With PBEsol+DMFT, we obtain for SbNiH6 in R-3 (at 3 GPa) a largest local d moment surviving at long times in the paramagnet of 0.038 μ_B, a maximum instantaneous local moment of a d shell of 0.867 μ_B and a quasiparticle mass enhancement of 1.056. Calculations on PbAuSb in F-43m with DFT-HSE06 yield a formation energy per atom of 0.0 eV/atom. With HSE06+D3(BJ), we obtain for SnNbHfS$_6$ in P-31c (remark: doubtful: it includes the strain energy of another functional's geometry) an energy relative to the P312 ordering of 1.345 meV/atom. Calculations on tetragonal Au2CuPbS4 in I-42m, #121 with PET-OMat-S (machine-learned potential) yield a cell volume per atom of 23 Å3/atom. Calculations on FeCuPb$_2$O$_3$S in P4/nmm with DFT-PBEsol yield a density of 8.676 g cm⁻³, an avg. NN distance r$_{NN}$ of 2.188 Å, a unit-cell parameter a of 3.847 Å, a lattice parameter c of 15.87 Å and an average first-shell bond length around the Pb site of 2.674 Å. Calculations on NaAg2GaCl6 in R3 (on the lattice of NaAg2InCl6) with DFT-PBEsol yield an elastic constant C$_{33}$ of 34.02 GPa, an elastic constant C$_{44}$ of 5.12 GPa, a Voigt-Reuss-Hill Poisson ratio ν$_{VRH}$ of 0.382, a polycrystalline P-wave velocity of 3.069 km/s, a polycrystalline shear wave velocity of 1.340 km/s and a θ$_D$ from the mean sound velocity of 157.1 K. Experimentally, AlCr2TiC2 (P63/mmc) has a = 2.926, c = 17.867 Å (295 K, powder X-ray diffraction) and a density of 5.04 g/cm³ (ceramic). With DFT-PBEsol, we obtain for AlCr$_2$TiC$_2$ in P6$_3$/mmc a unit-cell parameter a of 2.879 Å, a lattice parameter c of 17.68 Å, a density of 5.307 g cm⁻³ and an avg. NN distance r$_{NN}$ of 2.096 Å. With PET-OMat-S (machine-learned potential), we obtain for IrRe$_3$ in Pm-3m a cell volume per atom of 15 Å3/atom. With DFT-r2SCAN, we obtain for NaKFrSb in P-3m1 a cell volume per atom of 44 Å3/atom. Calculations on PbSrBiSbO6 in F-43m with vdW-DF-cx yield an average electron effective mass of 0.28 m_e. With WC, we obtain for NiCoRuSi$_6$ in Imm2 (remark: doubtful: it includes the strain energy of another functional's geometry) a formation energy per atom of -0.4 eV/atom. With MACE-MPA-0 (machine-learned potential), we obtain for Lu$_2$CN$_2$O$_2$ in P-3m1 an elastic constant C$_{44}$ of 37.68 GPa and a Voigt-Reuss-Hill Poisson ratio ν$_{VRH}$ of 0.350. With WC, we obtain for Al$_2$ZnCu$_3$ in Imma (-3.6% biaxial (001) strain at constant perpendicular cell length) an average DOS within approximately ±0.4 eV of the Fermi level of 0.168 states/eV per atom. With DFT-r2SCAN, we obtain for monoclinic LuNbS4 in C2/c, #15 a calculated electronic band gap of 0.5 eV. With DFT-r2SCAN, we obtain for chalcopyrite AlAgSe$_2$ in I-42d (ε_[110] = +0.8%, uniaxial) a median energy of optical excitations of 5.844 eV, an E$_{strain}$ of 0.251 meV/atom and a σ (uniaxial, tension positive) of 0.420 GPa. With DFT-r2SCAN, we obtain for Nb6CuAsP in P-6 a cell volume per atom of 16 Å3/atom. With DFT-HSE06, we obtain for PbPtH$_6$ in R-3m (remark: doubtful: it includes the strain energy of another functional's geometry) a formation energy per atom of 0.0 eV/atom. With HSE06+D3, we obtain for C$_{16}$H$_{11}$N$_3$ in P-1 (external pressure of 1 GPa) a unit-cell parameter a of 8.325 Å, a unit cell dimension b of 8.456 Å, a lattice parameter c of 8.725 Å, a density of 1.494 g cm⁻³, an avg. NN distance r$_{NN}$ of 1.158 Å and a shortest H nearest-neighbour distance of 1.077 Å. With DFT-r2SCAN, we obtain for CaYCo2Si in Imm2 (on the lattice of CaYCo2Ga) an avg. NN distance r$_{NN}$ of 2.559 Å and a ⟨d⟩ from the Si site to its 4 NNs of 2.338 Å. With DFT (LDA), we obtain for Al$_3$GaN$_4$ in P-43m a cell volume per atom of 11 Å3/atom. Calculations on GaBP2 in P3m1 (-1.6% biaxial strain in the (11-20) plane) with PET-MAD-S 1.6 (machine-learned potential) yield a cell volume per atom of 15 Å3/atom. Experiment gives unstrained CdTe (F-43m) a volume of 34.01 Å³/atom (diffraction). With MS-B86bl, we obtain for rock-salt CdTe in Fm-3m (+0.75% biaxial strain in the (110) plane) a cell volume per atom of 28 Å3/atom. Calculations on Sn$_3$Ni$_4$Ti in I4/mmm with AM05 yield an average DOS within approximately ±0.2 eV of the Fermi level of 0.440 states/eV per atom. Calculations on MnN2O2 in P-3m1 with TASK (remark: doubtful) yield an average electron effective mass of 1.59 m_e.